Computed values

When WC-type molybdenum phosphide is calculated with DFT (PBE), the electronic density of states near the Fermi level (within about 0.2 eV) is 0.404 states/eV per atom, the mean Fermi speed is 6.047 10⁵ m/s, the ħω_p (directional average) is 5.387 eV, the in-plane Drude plasma frequency is 5.092 eV, the Drude plasma frequency for light polarized along c is 5.934 eV and the direction-averaged resistivity scaling figure of merit (ρ_0λ) is 11.27 10⁻¹⁶ Ω m². When ordered Sc0.25Ga0.25Al0.5N in #99 (uniaxial strain ∥ [001]: -1%) is calculated with DFT (PBEsol), the C33 is 437.6 GPa, the C44 is 217.3 GPa, the E(ε) − E(0) is 0.959 meV atom⁻¹, the uniaxial stress σ (positive in tension) is -3.298 GPa, the Hill-averaged Poisson ratio is 0.202 and the isotropic aggregate V_P is 9.684 km s⁻¹. We ran r2SCAN meta-GGA on BN (boron nitride) in #42 and found that its electron band mass is 0.47 mₑ. We ran DFT (PBEsol) on ordered In0.5Al0.5N in #160 ((0001) in-plane biaxial strain of +1.6%) and found that its electron band mass is 0.12 mₑ. We ran HSE06@PBE on wurtzite zinc(II) oxide in #186 (P = 4 GPa) and found that its calculated direct band gap is 2.632 eV. Measurements on ZnO (wurtzite, P63mc) at ambient pressure find a band gap of 3.37 eV. When rock-salt strontium sulphide ((001) in-plane biaxial strain of -1.5%) is calculated with PBE+D3(BJ), the m_h* (harmonic average over directions) is 0.522 mₑ, the E(ε) − E(0) is 5.964 meV atom⁻¹ and the average in-plane normal stress (+ tensile, − compressive) is -2.262 GPa. When loellingite iron diarsenide (uniaxial strain ∥ [100]: +3%) is calculated with DFT (PBEsol), the atomic volume is 14.9 A^3/atom. In the lab, unstrained FeAs2 (Pnnm) shows a volume of 15.24 Å³/atom (diffraction). When CuNiTiW in #216 (in the unit cell of TiWMoNi) is calculated with DFT (PBE), the electronic density of states near the Fermi level (within about 0.2 eV) is 1.361 states/eV per atom, the mean Fermi speed is 1.969 10⁵ m/s, the spin polarisation in the vicinity of the Fermi level is -10.86 % and the maximum local spin moment is 0.259 μB. We ran DFT (PBEsol) on AgRu2Ti in #119 and found that its lowest zone-center optical phonon frequency (negative if imaginary) is 59.38 1/cm. When C2TaZr in #115 is calculated with DFT (PBE), the electronic density of states near the Fermi level (within about 0.2 eV) is 0.357 states/eV per atom and the mean Fermi speed is 5.571 10⁵ m/s. We ran SCAN on NbVB in P3m1 and found that its atomic volume is 13.0 A^3/atom. When AlAs2B in #115 (under uniaxial strain of +1% in the [100] direction, other dimensions fixed) is calculated with PBE+D3(BJ), the E(ε) − E(0) is 1.010 meV atom⁻¹ and the uniaxial stress σ (positive in tension) is 1.796 GPa. When B3N2P in #44 is calculated with PBE+D3(BJ) (remark: doubtful), the m_h* (harmonic average over directions) is 0.377 mₑ. When ordered Hg0.5Zn0.5S in #160 is calculated with DFT-LDA, the E_f is -0.53 eV per atom. When CoNiSi2 in P4/mmm is calculated with DFT (PBEsol), the E_f is -0.46 eV per atom. When SnSb (tin antimonide) in #107 is calculated with r2SCAN meta-GGA, the atomic volume is 30.4 A^3/atom. Experiment gives SnSb (Fm-3m) a volume of 28.79 Å³/atom (diffraction).